Crystal	Space group	System	experiment	Functional	Remark	Result
Rb2Mn3O4	Ibam	(123) surface	-	r2SCAN	-	γ_surf 0.51 J/m2
Na2CuP	Cmcm	-	volume = 20.05 Å³/atom (diffraction)	HSE06	-	V/N 19.8 Å³ per atom
Ca2GaSi3	Imm2	-	-	isotropic Eliashberg theory in r2SCAN	-	isotropic Eliashberg T_c 1.9 K
TaIr₈ intermetallic	I4/mmm, #139	-	-	r2SCAN	-	shear modulus G 218 GPa; Young's modulus of elasticity 543 GPa
molybdenum aluminum silicide (Mo₃Al₂Si₄)	C2, #5	-	-	r2SCAN	-	r2SCAN plasma frequency 2.64 eV; electrical resistivity of a square nanowire 8 nm wide at room temperature (r2SCAN) 42.1 μΩ cm; electrical resistivity due to phonon scattering at 77 K, calculated with Ziman's formula and the r2SCAN functional 4.46 μΩ cm; Drude momentum relaxation time at room temperature calculated with r²SCAN 12.6 fs; temperature coefficient of the phonon-limited resistivity at room temperature in r2SCAN 0.412 % per K; ratio of the resistivity along the least conductive direction to that along the most conductive 3.23
HfTaPt₆ intermetallic	P6₃/mmc, #194	-	-	r2SCAN	-	median-to-maximum ratio of the plasma frequencies along the three principal axes 1; flat-surface solar absorptance 44 %; luminous transmittance in daylight (200 nm film) 0.00 %; −ε′/ε″ (555 nm) 0.00; reflectance at 555 nm 50 %; absolute reflectance anisotropy between polarizations at 555 nm 3 points
tetragonal pentamolybdenum trisilicide	-	-	-	r2SCAN, for the best-conducting or the mean polarisation	above a zero of ε1 at 0.51 eV that is too damped to count	first plasmon energy E_p (best-conducting or mean polarisation) 22.26 eV
AuCu3-type Sn₃Th	Pm3̄m, #221	(111) surface	-	r2SCAN+rVV10	-	γ_surf 0.79 J/m2
ZrCaGe₂O₇	C2, #5	-	-	r2SCAN	-	high-frequency dielectric constant ε_∞ (r2SCAN) 3.42
Heusler GaNi₂Sc	-	(210) surface, NSP calculation	-	r2SCAN	-	γ_surf 1.86 J/m2
V₃Mn₄Al intermetallic	Im3̄m, #229	-	-	r2SCAN+rVV10	-	formation energy -0.31 eV/atom
Pd₄Cu intermetallic	I4/mmm, #139	-	-	Meep, on r2SCAN	-	365 nm extinction ratio as a wire-grid polarizer 22.8 dB; wire-grid polarizer transmittance at 365 nm 67 %
praseodymium neodymium nitride (Pr₃Nd₂N₄)	P3̄m1, #164	(011̄4) surface	-	r2SCAN	-	γ_surf 0.81 J/m2
barium calcium titanium oxide (Ba₄CaTi₅O₁₅)	P4/mmm, #123	-	-	DD-r2SCANH with spin-orbit coupling	-	computed E_g 3.52 eV
uranium iron silicide (UFe₂Si₂)	I4/mmm, #139	-	-	r2SCAN	-	ρ_calc 8.63 g/cc; energy relative to competing phases -39 meV per atom; cohesive energy (E_coh) 5.25 eV/atom; density of states at the Fermi level 0.48 per eV per atom
gallium aluminum telluride (GaAlTe₃)	Cc, #9	-	-	r2SCAN+rVV10	-	ρ_calc 5.07 g/cc; energy relative to competing phases 2 meV per atom; cohesive energy (E_coh) 3.31 eV/atom
Zr₄C₃N	R3̄m, #166	-	-	r2SCAN	-	r2SCAN plasma frequency 4.37 eV; electrical resistivity of a square nanowire 8 nm wide at room temperature (r2SCAN) 33.7 μΩ cm; electrical resistivity due to phonon scattering at 77 K, calculated with Ziman's formula and the r2SCAN functional 0.81 μΩ cm; Drude momentum relaxation time at room temperature calculated with r²SCAN 18.2 fs; temperature coefficient of the phonon-limited resistivity at room temperature in r2SCAN 0.500 % per K; ratio of the resistivity along the least conductive direction to that along the most conductive 1.97
CuV2Te4	C2/m	(103) surface	-	r2SCAN	-	γ_surf 0.36 J/m2
cubic calcium titanate	-	(110) surface	-	r2SCAN	perhaps lowered by a distortion	γ_surf 3.49 J/m2
CrB-type YGe	-	(111) surface	-	r2SCAN+rVV10	-	electron work function 3.79 eV
Co₅Al₃ intermetallic	Cmmm, #65	-	-	r2SCAN, with independent particles	-	film k at 193 nm 1.91; Re(ñ) of the film at 193 nm 2.04; thickness for OD 3 at 193 nm 55 nm
hafnium titanium germanide (HfTiGe₄)	Amm2, #38	-	-	the RPA on formation and cohesion (on r2SCAN's orbitals)	-	cohesive energy in the random-phase approximation 4.81 eV/atom
indium germanate	P2₁, #4	NSP calculation	-	r2SCAN	-	formation energy -1.83 eV/atom
barium niobium tungsten oxide (Ba₄Nb₂WO₁₂)	R3̄m, #166	-	-	r2SCAN	-	ρ_calc 6.73 g/cc; energy relative to competing phases 16 meV per atom; cohesive energy (E_coh) 6.41 eV/atom